Calculated properties

DFT-HSE06 run on Dy₃BiO₄Cl₄ (Amm2) (remark: 4f levels left out) finished: computed smallest direct band-gap energy E_g,dir = 5.45 eV
DFT-r2SCAN run on Ca₂TaMoO₆ (P2₁/m) finished: G = 87 GPa, Young's modulus (Y) = 223 GPa
DD-r²SCANH with spin-orbit coupling run on Rb₂Sc₄O₇ (P3̄1m) finished: DD-r2SCANH minimum direct gap minus fundamental gap = 0.17 eV
r²SCAN+D4 run on Ac₂Ge₂Te (R3̄m) finished: bulk modulus = 58 GPa
DFT-HSE06 run on cubic CaGeO₃ perovskite finished: computed bandgap energy = 2.79 eV
G₀W₀@r²SCAN run on rock-salt SrO (Fm3̄m), start: r²SCAN finished: lowest direct r2SCAN+G0W0 bandgap = 5.75 eV, difference between the direct and fundamental band gaps (G0W0 from r2SCAN) = 0.13 eV [measured: smallest direct gap 5.79 eV (at X, at an unstated temperature, by optical measurements, on a single crystal)]
DFT-r2SCAN run on ζ-Mn₂N (Pbcn) finished: net magnetization = 0.00 μB/atom
DFT-r2SCAN run on BaSr₅O₆ (C2/m) finished: crystallographic density D_x = 5.20 g/cm³, formation energy ΔE_cp relative to the most competing phases = 16 meV atom⁻¹, atomisation energy per atom = 5.26 eV atom⁻¹